First-principles data

With r2SCAN+D3(BJ), we obtain for Ga2InTe2Se (space group Cm) a volume of 30.5 Å³/atom.
With PET-OMat-S (machine-learned potential), we obtain for CaSrCd2 (space group R3m) (remark: doubtful: it relaxed to a cell whose proportions differ from the given one's by over 8%) a volume of 35.1 Å³/atom.
With MACE-MPA-0 (machine-learned potential), we obtain for AgCsO (space group I4/mmm) a volume of 28.2 Å³/atom. Experiment gives AgCsO (I4/mmm) a volume of 26.96 Å³/atom (diffraction).
Calculations on SnZnKCs (space group Ama2) with r2SCAN meta-GGA yield a volume of 40.2 Å³/atom.